Measurements on Nb2SnO6 (C2/c) find a volume of 12.87 Å³/atom (diffraction). foordite Nb<sub>2</sub>SnO<sub>6</sub> was studied in r2SCAN meta-GGA, where its average volume per atom equals 13.0 Å3/atom.
LaSc<sub>3</sub>As<sub>4</sub>Se<sub>4</sub> (Pm) (biaxial ε<sub>∥</sub> = +0.75%, (010) plane) was studied in DFT (PBEsol), where its average volume per atom equals 20.7 Å3/atom.
Within MACE-MPA-0 (machine-learned potential), Nb<sub>4</sub>ZnC<sub>2</sub>As (P-6m2) (biaxial ε<sub>∥</sub> = +1.5%, (0001) plane) is found to have an average volume per atom of 14.9 Å3/atom.
Au2CuSn4 (C2/m) (at 1 GPa) was studied in PET-OMAD-S (machine-learned potential), where its average volume per atom equals 21.8 Å3/atom.
Within GFN1-xTB (tight binding), Al<sub>7</sub>P<sub>2</sub>As<sub>3</sub>N<sub>2</sub> (R3m) is found to have an average volume per atom of 18.9 Å3/atom.
CaAsO<sub>3</sub> (R-3) was studied in r²SCAN+D3(BJ), where its average volume per atom equals 11.4 Å3/atom.
Within rVV10, SrSb4O6Br2 (I4/mmm) is found to have an average volume per atom of 18.6 Å3/atom.
Within SG4, Sc<sub>4</sub>PtNi<sub>2</sub>Al (R-3m) (biaxial ε<sub>∥</sub> = -1.5%, (0001) plane) is found to have an average volume per atom of 16.6 Å3/atom.